Simulation summary

Task: estimate the DFT (PBE) result for Tl3AuBa (I4mm).
Answer: volume per atom 32 A^3/atom

Task: estimate the r2SCAN+U result for MnS2O7 (C2).
Answer: volume per atom 13 A^3/atom

Q: What does r2SCAN+rVV10 give for Y7Cs3Se12 (Pnnm)?
A: The volume per atom is 31 A^3/atom.

Q: What does r2SCAN+rVV10 give for AuTaN2 (R-3m)?
A: The volume per atom is 13 A^3/atom.

Task: estimate the vdW-DF3-opt2 result for ScCuS2 (P3m1).
Answer: volume per atom 18 A^3/atom
In experiments on ScCuS2 (P3m1), the volume is 18.40 Å³/atom (diffraction).

Task: estimate the r2SCAN meta-GGA result for K2PbNi2C4N4 (Fmm2) (spin polarisation off).
Answer: volume per atom 18 A^3/atom

Task: estimate the r2SCAN meta-GGA result for ScPtSi2 (Pnma).
Answer: volume per atom 17 A^3/atom

Task: estimate the r2SCAN+U result for orthorhombic perovskite CrScO3.
Answer: volume per atom 10 A^3/atom

Q: What does r2SCAN meta-GGA give for NiSeS (Pmn2_1)?
A: The volume per atom is 17 A^3/atom.

Task: estimate the r2SCAN meta-GGA result for Ba5Sb2O9Cl2 (R-3m).
Answer: volume per atom 21 A^3/atom

Task: estimate the DFT (PBE) result for CeNi4IrAs3 (Cmc21).
Answer: volume per atom 15 A^3/atom

Task: estimate the r2SCAN+rVV10 result for LiNaCl2 (P-4n2).
Answer: volume per atom 20 A^3/atom